Experimentally, CsPbBr3 (Pnma) has a volume of 39.66 Å³/atom (293 K, diffraction). Calculations on CsPbBr3 (I4/mcm) with PBE yield an atomic volume of 42.1 Å^3/atom.
With PBEsol, we obtain for GaInSb2 (Cm) an atomic volume of 24.8 Å^3/atom.
With LDA, we obtain for In4AlP3As2 (R3m) an atomic volume of 24.8 Å^3/atom.
Measurements on AgCrO2 (R-3m) find a volume of 11.90 Å³/atom (diffraction). With PBE, we obtain for delafossite AgCrO2 (R-3m) (remark: not the ground state) an atomic volume of 12.3 Å^3/atom.
With PET-OMat-S (machine-learned potential), we obtain for double perovskite La2CoRuO6 an atomic volume of 12.7 Å^3/atom.
Calculations on ordered In0.75Ga0.25Se (Pm) with PBE+D3(BJ) yield an atomic volume of 27.9 Å^3/atom.
Calculations on PbZnS2 (Cm) with PW91 yield an atomic volume of 26.0 Å^3/atom.
When SnSe (Fm-3m) is measured, the volume is 27.27 Å³/atom (diffraction). Calculations on α-stannous selenide (Pnma) with rev-vdW-DF2 yield an atomic volume of 27.5 Å^3/atom.
With PBEsol, we obtain for Sr2TiSnO6 (P4/mmm) an atomic volume of 12.6 Å^3/atom.
Calculations on WMo2S6 (tungsten molybdenum sulfide) (Cm) with PBE+D3(BJ) yield an atomic volume of 17.2 Å^3/atom.
Calculations on Cs2ZrPAs (Immm) with PBE yield an atomic volume of 41.5 Å^3/atom.
As measured, TiO2 (P42/mnm) has a volume of 10.39 Å³/atom (300 K, diffraction). With SevenNet-l3i5 (machine-learned potential), we obtain for titanium(IV) oxide (P3121) an atomic volume of 20.2 Å^3/atom.
Experiment gives Fe3Sn (P63/mmc) a volume of 13.98 Å³/atom (diffraction). Calculations on the Fe-Sn compound Fe3Sn (P63/mmc) with PBEsol yield an atomic volume of 13.2 Å^3/atom.
Calculations on the Co-Ga compound CoGa2 (P4/mmm) with PET-OMat-S (machine-learned potential) yield an atomic volume of 14.6 Å^3/atom.
Calculations on MgGe2ZnO4 (Cmmm) with MACE-MPA-0 (machine-learned potential) yield an atomic volume of 12.4 Å^3/atom.
With MACE-MPA-0 (machine-learned potential), we obtain for the V-Cr compound V3Cr (Fm-3m) an atomic volume of 12.8 Å^3/atom.